Calculated properties

Fe in Fm$\bar{3}$m, No. 225 was studied in PBE, where its DOS within ~0.2 eV of E$_F$ equals 1.555 states/eV per atom and its Fermi velocity averaged over the Fermi surface equals 3.863 10⁵ m/s.
Within PBEsol, MgCo in P$\bar{6}$m2, No. 187 is found to have a DOS within ~0.2 eV of E$_F$ of 1.277 states/eV per atom, a Fermi velocity averaged over the Fermi surface of 2.467 10⁵ m/s, a spin polarisation of the electronic states near the Fermi level of -64.03 % and a maximum local spin moment of 1.382 μ_B.
Within revPBE, TaTiC$_2$ in R$\bar{3}$m, No. 166 (keeping the HfTaC$_2$ lattice) is found to have a DOS within ~0.2 eV of E$_F$ of 0.344 states/eV per atom and a Fermi velocity averaged over the Fermi surface of 6.051 10⁵ m/s.
Au3Pd2Sn in C2/m (on the lattice of Au3In2Sn) was studied in PBEsol, where its DOS within ~0.2 eV of E$_F$ equals 0.507 states/eV per atom.
MoZrN$_2$ in P4/mmm, No. 123 (keeping the ZrHfN$_2$ lattice) was studied in PW91, where its DOS within ~0.2 eV of E$_F$ equals 0.726 states/eV per atom and its Fermi velocity averaged over the Fermi surface equals 4.651 10⁵ m/s.
A sheet of GeIn2Te4 was studied in r²SCAN (remark: doubtful), where its DOS within ~0.2 eV of E$_F$ equals 0.152 states/eV per atom.
Within PBE, a 2D sheet of AlGaMnS$_4$ (uniaxially strained in-plane by +4.5%, normal to a shortest lattice vector, remaining dimensions unchanged) is found to have a DOS within ~0.2 eV of E$_F$ of 0.239 states/eV per atom, a spin polarisation of the electronic states near the Fermi level of 21.19 %, a maximum local spin moment of 3.925 μ_B, an elastic strain energy of 8.772 meV per atom and an in-plane uniaxial stress (+ tensile, − compressive) of 3.806 N/m.
ReSnS$_4$ in P2/m, No. 10 (keeping the SnReSe$_4$ lattice) was studied in PBE, where its DOS within ~0.2 eV of E$_F$ equals 0.528 states/eV per atom, its spin polarisation of the electronic states near the Fermi level equals 49.28 % and its maximum local spin moment equals 1.086 μ_B.
Within PBEsol, L10 NiFe (-3% strain along the [110] axis, no transverse cell relaxation) is found to have a DOS within ~0.2 eV of E$_F$ of 0.633 states/eV per atom, a Fermi velocity averaged over the Fermi surface of 4.465 10⁵ m/s, a spin polarisation of the electronic states near the Fermi level of -18.13 %, a maximum local spin moment of 2.438 μ_B, an elastic strain energy of 8.076 meV per atom and a tension-positive uniaxial stress of -8.585 GPa. When unstrained NiFe (alloy, Fm-3m) is measured, the ordered moment is 2.6 μB (for Fe, neutron diffuse scattering).
Within WC, Re$_2$V$_2$TaSc in Imm2, No. 44 is found to have a DOS within ~0.2 eV of E$_F$ of 0.460 states/eV per atom.
Within r²SCAN, a 2D sheet of SnTaSe$_2$S$_2$ is found to have a DOS within ~0.2 eV of E$_F$ of 0.358 states/eV per atom.
Within SCAN, cubic TiC is found to have a DOS within ~0.2 eV of E$_F$ of 0.128 states/eV per atom.
Ti$_3$WSi$_4$ in Pm, No. 6 (under 7.5 GPa pressure) was studied in rVV10, where its DOS within ~0.2 eV of E$_F$ equals 0.552 states/eV per atom.
Within optB88-vdW, Al$_6$NbTi in Cmmm, No. 65 (-1.5% strain along the [100] axis, no transverse cell relaxation) is found to have a DOS within ~0.2 eV of E$_F$ of 0.320 states/eV per atom, an elastic strain energy of 3.155 meV per atom and a tension-positive uniaxial stress of -4.411 GPa.
Within PBEsol, TaNb4N5 in R-3m (at 8 GPa) is found to have a DOS within ~0.2 eV of E$_F$ of 0.442 states/eV per atom.
Within LDA, Ge$_4$SnC$_3$ in P3m1, No. 156 ((0001)-plane biaxial strain: +1%) is found to have a DOS within ~0.2 eV of E$_F$ of 0.151 states/eV per atom, an elastic strain energy of 2.611 meV per atom and an average in-plane stress (σ$_{xx}$ + σ$_{yy}$)/2 (tensile > 0) of 2.880 GPa.